DFT results

Task: estimate the MACE-MPA-0 (machine-learned potential) result for Al₃CoNi₂ (P3m1) (remark: without LO-TO splitting).
Answer: highest optical phonon frequency at Γ 340 cm-1

Task: estimate the DFT-PBEsol result for CuLi₇ (C2/m) (remark: without LO-TO splitting).
Answer: highest optical phonon frequency at Γ 370 cm-1

Task: estimate the PET-OMat-S (machine-learned potential) result for AsB₄P₃ (I4̄2m) (remark: without LO-TO splitting).
Answer: highest optical phonon frequency at Γ 783 cm-1

Task: estimate the MACE-MPA-0 (machine-learned potential) result for Al₅As₅InSb (Cm) (remark: without LO-TO splitting).
Answer: highest optical phonon frequency at Γ 345 cm-1

Q: What does SevenNet-l3i5 (machine-learned potential) give for Al₅NbNiRu₅ (I4̄m2) (remark: without LO-TO splitting)?
A: The highest optical phonon frequency at Γ is 325 cm-1.

Q: What does PET-OMat-S (machine-learned potential) give for Co₈Nb₃Pt (P3m1) (remark: without LO-TO splitting)?
A: The highest optical phonon frequency at Γ is 355 cm-1.

Task: estimate the DFT-r2SCAN result for CoNi₄Pd (C2/m) (remark: without LO-TO splitting).
Answer: highest optical phonon frequency at Γ 282 cm-1

Task: estimate the DFT-PBEsol result for Co₄Ge₂Si₂V₃ (Immm) (remark: without LO-TO splitting).
Answer: highest optical phonon frequency at Γ 493 cm-1

Q: What does DFT-PBEsol give for Ga₄PdSc₅ (P4/mmm) (remark: without LO-TO splitting)?
A: The highest optical phonon frequency at Γ is 261 cm-1.

Task: estimate the DFT-PBEsol result for yttrium gallium garnet (Ga₅O₁₂Y₃) (remark: without LO-TO splitting).
Answer: highest optical phonon frequency at Γ 727 cm-1

Task: estimate the DFT-PBEsol result for As₂Gd₆P₃Te (C2/m) (remark: without LO-TO splitting).
Answer: highest optical phonon frequency at Γ 290 cm-1

Q: What does PET-OMat-S (machine-learned potential) give for BaNi₃O₄ (Cmmm) (remark: not the ground state; without LO-TO splitting)?
A: The highest optical phonon frequency at Γ is 636 cm-1.

Q: What does DFT-PBEsol give for Li₂PbSn (F4̄3m) (remark: without LO-TO splitting)?
A: The highest optical phonon frequency at Γ is 227 cm-1.

Task: estimate the PET-MAD-S 1.6 (machine-learned potential) result for hexagonal diamond Si (P63/mmc) (remark: without LO-TO splitting).
Answer: highest optical phonon frequency at Γ 509 cm-1
In experiments on it, the highest zone-centre phonon is 516 cm⁻¹ (4-layer polytype, powder, Raman at room temperature).

Task: estimate the GFN1-xTB (tight binding) result for Cu₆Ni (R3̄m) (remark: without LO-TO splitting).
Answer: highest optical phonon frequency at Γ 154 cm-1

Q: What does PET-OMat-S (machine-learned potential) give for HfRuIn5 (P4/mmm) (remark: without LO-TO splitting)?
A: The highest optical phonon frequency at Γ is 199 cm-1.

Q: What does DFT-r2SCAN give for Ca₂LuP₃Pd₇ (I4̄m2) (remark: without LO-TO splitting)?
A: The highest optical phonon frequency at Γ is 367 cm-1.

Task: estimate the PET-OMAD-S (machine-learned potential) result for ordered In₀.₈Al₀.₂P₀.₄Sb₀.₆ (C2) (remark: without LO-TO splitting).
Answer: highest optical phonon frequency at Γ 396 cm-1

Q: What does PET-OMat-S (machine-learned potential) give for Cd3Al2P4 (C2/c) (remark: without LO-TO splitting)?
A: The highest optical phonon frequency at Γ is 425 cm-1.

Q: What does PET-OMAD-S (machine-learned potential) give for ordered Cu₂PbSe₀.₅S₀.₅Te₂ (Cm) (remark: without LO-TO splitting)?
A: The highest optical phonon frequency at Γ is 318 cm-1.

Task: estimate the DFT-PBEsol result for Br₄CsLi₂Tl (I4̄2m) (remark: without LO-TO splitting).
Answer: highest optical phonon frequency at Γ 254 cm-1

Task: estimate the PET-MAD-S 1.6 (machine-learned potential) result for Al₄NP₂Sb (Pm) (remark: without LO-TO splitting).
Answer: highest optical phonon frequency at Γ 588 cm-1

Task: estimate the DFT-PBEsol result for BiO₆PPb (P312) (remark: without LO-TO splitting).
Answer: highest optical phonon frequency at Γ 686 cm-1

Q: What does PET-OMat-S (machine-learned potential) give for Zr4Ga3Al (Pmm2) (remark: without LO-TO splitting)?
A: The highest optical phonon frequency at Γ is 349 cm-1.